First-principles data

When monoclinic BeZnTe2 (space group Cm) is calculated with PET-OMAD-S (machine-learned potential), the elastic-constant Debye temperature TD is 266.5 K.

We ran vdW-DF2 on monoclinic Bi2SSeTe (space group P21/m) and found that its volume is 34.7 A^3/atom.

We ran PBEsol on rhombohedral SrTeO4 (strontium tellurate) (space group R-3m) and found that its electron effective mass m* is 0.45 mₑ.

When tetragonal TaRu2Ag (space group I-4m2) is calculated with MACE-MPA-0 (machine-learned potential) (remark: without LO-TO splitting), the highest-frequency Γ mode without LO–TO splitting is 195 cm^-1.

We ran r2SCAN on orthorhombic BaCa2ZnO4 (space group Cmmm) and found that its mean clamped-ion dielectric constant is 4.102 and its polarization-averaged long-wavelength refractive index is 2.025.

When hexagonal AuNiO2 (space group P63/mmc) is calculated with HSE06, the magnetic moment per atom is 0.25 Bohr magnetons per atom.

We ran HISS on tetragonal Ca2AuSn (space group P4/mmm) (remark: doubtful) and found that its average Fermi velocity is 7.388 10⁵ m/s.

When tetragonal ordered Ga0.8Al0.2N (space group I-4m2) is calculated with r²SCAN+D3(BJ)-ATM+SOC, the volume is 11.1 A^3/atom.

We ran r2SCAN on monoclinic La4Al4SeS (space group C2/m) and found that its density of states N(E) averaged over approximately EF ± 0.4 eV is 0.393 states/eV per atom, its highest Γ-point phonon frequency of the simulation cell is 407.5 cm^-1 and its E_mix (ref. La2Al2Se and La2Al2S, both R-3m) is 2.308 meV atom⁻¹.

When HfAg2Zn (space group Fm-3m) is calculated with HISS, the density of states N(E) averaged over approximately EF ± 0.2 eV is 0.298 states/eV per atom, the average Fermi velocity is 7.637 10⁵ m/s, the isotropic shear modulus μ (Hill approximation) is 30.54 GPa, the Young's modulus (Voigt–Reuss–Hill average) is 84.49 GPa, the elastic stiffness constant C11 is 131.5 GPa and the elastic stiffness constant C12 is 115.2 GPa.

We ran SG4 on tetragonal Y6Zn2AlIn3 (space group I4mm) and found that its volume is 23.9 A^3/atom.

We ran r2SCAN on rhombohedral Zn2ScGa3O8 (space group R-3m) and found that its calculated minimum direct band gap is 3.337 eV.

We ran MACE-MPA-0+D3(BJ) (machine-learned potential) on tetragonal Ba3GeSe5 (space group I4/mcm) and found that its ΔEf is -1.51 eV/atom.

When Ba2YO3F (space group P4/nmm) is calculated with HSE06, the calculated bandgap energy is 4.94 eV.

We ran MGGAC on rhombohedral LiThNSe (space group R-3m) and found that its directional harmonic mean hole mass ⟨1/mh*⟩⁻¹ is 1.058 mₑ.

When LaFe2Si (space group C2/m) is calculated with r2SCAN, the magnetic moment per atom is 0.87 Bohr magnetons per atom.

When HfZrAuZn (space group P4mm) is calculated with r2SCAN, the ΔEf is -0.36 eV/atom.

We ran PET-OMAD-S (machine-learned potential) on tetragonal TaZnGa2 (space group P4/mmm) and found that its elastic stiffness constant C44 is 61.21 GPa, its Poisson's ratio (Voigt–Reuss–Hill average) is 0.331, its longitudinal sound speed in the polycrystalline material is 4.203 km s⁻¹, its S-wave velocity of the polycrystalline material is 2.115 km s⁻¹ and its elastic-constant Debye temperature TD is 285.9 K.

We ran r2SCAN on SrMgTi2N4 (space group P4mm) and found that its directional harmonic mean hole mass ⟨1/mh*⟩⁻¹ is 0.452 mₑ.

When tetragonal BaSb2O6 (barium antimonate) (space group P4/mmm) (+1% biaxial strain in the (001) plane) is calculated with revTPSS, the density of states N(E) averaged over approximately EF ± 0.2 eV is 0.229 states/eV per atom.

We ran HSE06 on orthorhombic Y2NiGe (space group Amm2) and found that its lowest ω_opt(Γ) (< 0 if imaginary) is 112.0 cm^-1.

We ran PBEsol on alpha-silver gallium oxide and found that its volume is 11.9 A^3/atom. In experiments on AgGaO2 (Pna21), the volume is 13.59 Å³/atom (293 K, diffraction).

We ran DD-r²SCANH on orthorhombic KCaBr3 (potassium calcium bromide) (space group Cmcm) and found that its calculated minimum direct band gap is 7.375 eV.

When tetragonal ordered Sn0.5Ge3.5C (space group I-4m2) (+2% biaxial strain in the (100) plane) is calculated with PBEsol, the lowest ω_opt(Γ) (< 0 if imaginary) is 27.58 cm^-1.